First-principles data

Measurements on C2H12N12O4 (C2/c) at ambient pressure find a volume of 9.21 Å³/atom (173 K, diffraction). Calculations on C2H12N12O4 (space group C2/c) (at 2 GPa) with PET-MAD-S 1.6+D3(BJ) (machine-learned potential) yield a volume of 8.4 Å³/atom.
With DFT (LDA), we obtain for KTlI$_{2}$ (space group R$\bar{3}$m, #166) a bulk modulus of 20 GPa.
With hybrid DFT (HSE06), we obtain for SrMg$_{2}$Ta$_{2}$O$_{8}$ (space group R3m, #160) (using the SrMg$_{2}$V$_{2}$O$_{8}$ cell parameters) a theoretical band gap of 4.96 eV.
Calculations on AlLiF$_{6}$ (space group Fm$\bar{3}$m, #225) with WC (remark: doubtful: it includes the strain energy of another functional's geometry) yield a formation energy of -2.31 eV/atom.
In experiments on unstrained SiO2 (P3221), the volume is 12.54 Å³/atom (diffraction). Calculations on SiO$_{2}$ (silicon(IV) oxide) (space group P6$_{3}$22, #182) (-2.4% strain applied along the [11$\bar{2}$0] axis) with SevenNet-l3i5 (machine-learned potential) yield a volume of 15.8 Å³/atom.
With r²SCAN+rVV10, we obtain for Zr$_{5}$Ta (space group P$\bar{6}$2m, #189) a volume of 22.2 Å³/atom.
Calculations on Ba3CaS4 (space group P4/mmm) with hybrid DFT (HSE06) yield a formation energy of -2.24 eV/atom.
Calculations on BaPd$_{2}$As$_{2}$ (space group C2/m, #12) (3 GPa) with WC yield a volume of 20.3 Å³/atom.
Calculations on Sc$_{4}$BiSe$_{3}$ (space group Fmmm, #69) with DFT (r2SCAN) yield a lattice constant a of 7.956 Å, a lattice constant b of 7.966 Å, a lattice constant c of 11.21 Å, a density of 5.851 g/cm³ and a mean distance to the nearest neighbour of 2.749 Å.
Calculations on ZnN2O6 (space group Pa-3) with DFT (PBEsol) yield a theoretical band gap of 3.37 eV.
With DFT (r2SCAN), we obtain for cubic caesium lead chloride (+2% strain applied along the [110] axis) an energy relative to the unstrained cell of 0.724 meV/atom and a uniaxial stress, positive in tension of 0.374 GPa.
Calculations on Sc$_{4}$As$_{3}$S (space group Cmmm, #65) with hybrid DFT (HSE06) yield a theoretical band gap of 0.00 eV.